First-principles data

formula  symmetry  case  functional  remark  result  measured
PbZnSe2  P-6m2  external pressure of 0.5 GPa  rev-vdW-DF2  -  change in volume -2.410 %  -
TaNbMo2S8  Pm  uniaxially strained by -2.4% along [010]  r2SCAN+rVV10  -  density of states within about 0.4 eV of the Fermi level 0.461 states/eV per atom  -
HfZrTi2O8  Cmm2  -  PET-MAD-S 1.6 (machine-learned potential)  -  lowest optical phonon at the zone centre (negative if imaginary) 34.12 cm⁻¹  -
Cd2SSe  P3m1  (0001) biaxial strain, ε = -1%  PBE+D4  -  mean electron effective mass 0.08 electron masses  -
Nb5V2C3N4  Imm2  -  PET-OMAD-S (machine-learned potential)  -  volume 10.2 Å³ per atom  -
SnCdSSe  -  two-dimensional crystal  GGA-PBEsol  -  electron affinity 3.74 eV  -
L10 FePd  P4/mmm  at 10 GPa  GGA-PBE  -  net magnetic moment 1.63 μB per atom  FePd (alloy, Fm-3m) at ambient pressure: saturation moment per atom = 1.685 μB (magnetic induction)
TiMo2ReS8  P-6m2  -  rev-vdW-DF2  -  volume 18.0 Å³ per atom  -
NaSbSSe  R3m  -  GGA-PBE  -  theoretical band gap 0.83 eV  -
Zn2In2O5  P63/mmc  -  MACE-MPA-0 (machine-learned potential)  -  shear modulus (Hill average) 44.02 GPa; Young's modulus (Hill average) 119.2 GPa; elastic constant C11 208.8 GPa; elastic constant C12 140.8 GPa; elastic constant C13 82.49 GPa; elastic constant C33 201.8 GPa  -
GdTlMo2O8  P4/nnc  -  PBE+U  -  lattice constant a 6.348 Å; lattice constant c 9.536 Å  -
LiAgF4  P2_1/c  uniaxially strained by +1.5% along [100]  PBE+D3(BJ)  doubtful  hole mass (harmonic mean over directions) 5.072 m_e  -
LaAgZnAs2  P3m1  -  GGA-PBE  -  lowest optical phonon at the zone centre (negative if imaginary) 62.86 cm⁻¹  -
tetragonal MgH2  -  -  GGA-PBE  -  volume 10.3 Å³ per atom  volume = 10.27 Å³/atom (diffraction)
C  Fd-3m  +3% uniaxial strain along [001]  GGA-PBEsol  -  volume 5.8 Å³ per atom  unstrained C (Fd-3m): volume = 5.67 Å³/atom (313 K, diffraction)
Al3SbAs2  I-4m2  -  PET-OMat-S (machine-learned potential)  -  formation energy -0.34 eV per atom  -
ScInSb2Te6  -  sheet  GGA-PBEsol  -  formation energy -0.37 eV per atom  -
RbF  Fm-3m  -1% uniaxial strain along [110]  rSCAN  -  theoretical smallest direct gap 6.850 eV  unstrained RbF (Fm-3m): band gap = 10.4 eV
cubic MgZrF6  -  -  HSE06@PBE  -  theoretical smallest direct gap 9.465 eV  -
Zn2SSe  P3m1  external pressure of 2 GPa  r2SCAN+D3(BJ)  without LO-TO splitting  highest zone-center phonon frequency 350 cm⁻¹  -
Ge4C  C2/m  -  DFT-LDA  -  density of states within about 0.2 eV of the Fermi level 0.046 states/eV per atom; shear modulus (Hill average) 74.95 GPa; Young's modulus (Hill average) 180.2 GPa  -
quadruple perovskite SrCu3Ru4O12  -  -  GGA-PBE  -  density of states within about 0.4 eV of the Fermi level 0.723 states/eV per atom; spin polarisation near the Fermi level 0.55 %; largest spin moment on one atom 0.545 μB  -
TaVO5  P1  constrained to the TaNbO5 lattice  GGA-PBE  -  mean distance to the nearest neighbour 1.817 Å; mean distance from the V site to its 6 nearest neighbours 2.007 Å  -
SnS  -  two-dimensional crystal  HSE06@PBE  -  ionization potential 4.66 eV  -